Crystal & Space group & System & Theory & Calculated energy band gap [eV] & experimental value \\
\hline
(110)-oriented tetragonal KRbBrI surface & P4/mmm, #123 & 7.1 Å thick film & PBE+D3(BJ) & 4.14 & - \\
MgZnTe2 & Cm & - & PBEsol+D3(BJ) & 1.31 & - \\
monoclinic WSnO₅ & Pm, #6 & - & GGA-PBEsol & 1.67 & - \\
rhombohedral AlGaO₃ & R3c, #161 & - & GW (G0W0 from PBE) & 6.16 & AlGaO3 (alloy, R-3c): band gap = 6.45 eV (film, XPS energy-loss onset) \\
orthorhombic VTiO₄ & Pnc2, #30 & - & r²SCAN & 0.00 & - \\
BiSc3Se2TeS3 & - & sheet & PBEsol0 & 2.42 & - \\
W2Mo2S7Se & Pm & sheet, 2 layers & PBE0@PBE & 2.38 & - \\
cubic SrBa₃Te₄ & Pm3̄m, #221 & - & GGA-PBE & 1.44 & - \\
triclinic ZnMg₄CdO₆ & P1, #1 & - & HSE06@PBE & 3.58 & - \\
CdTeMoO6 & P-421m & - & HSE06@PBE & 4.52 & band gap = 3.59 eV (tetragonal) \\
(010)-oriented monoclinic Al₅GaP₂As₄ surface & Cm, #8 & 18.0 Å thick film & HSE06@PBE & 1.65 & - \\
(001)-oriented rock-salt zirconium nitride surface & - & 6.8 Å thick film & BLYP & 0.00 & bulk ZrN (NaCl type, Fm-3m): band gap = 0 eV (a metal, no gap) \\